First-principles data

vdW-DF-cx predicts that Heusler Ni₂NbGa has a lattice parameter along the a axis of 5.924 angstrom. As measured, it has a = 5.956 Å (experimental value quoted from Waki et al.).